formula, space group, case, method, result, expt.
Rb2IrF6, P-3m1, "neutral F vacancy, 27-atom cell", r2SCAN, net spin moment of the cell 0.310 μB; largest spin moment on one atom 0.448 μB, -
VCoCu, I4mm, -, PBE, mean Fermi velocity 1.227 10⁵ m/s; largest spin moment on one atom 0.708 μB, -
rock-salt NbC, Fm-3m, "(001) surface, 11.1 Å film", PET-OMat-S (machine-learned potential), surface energy 1.11 J/m2, NbC (Fm-3m): mean surface energy = 2.35 J/m²
Cd2PCl, R3m, "(11-20) surface, 4.3 Å film", r2SCAN+D4, surface energy 0.29 J/m2, -
(0 0 1) Co3Cu2 surface, "Immm, no. 71", 12.6 Å film, r2SCAN, work function 4.50 eV, -
ordered Ge0.5Si0.5O2, "C222_1, no. 20", -, PBE, bulk modulus 20 GPa, -
ordered Ge1.5Si1.5N4, "Imm2, no. 44", "aluminum at the silicon position (6-fold site), 1 in 6", PBEsol0, calculated gap between filled and empty levels 0.000 eV, -
ordered W0.5Mo0.5Se2, "P-6m2, no. 187", -, PBE0, calculated widest gap near the Fermi level 1.988 eV; calculated gap between filled and empty levels 1.988 eV, "W0.5Mo0.5Se2 (monolayer, P63/mmc): optical gap = 1.57 eV (monolayer, 300 K, photoluminescence)"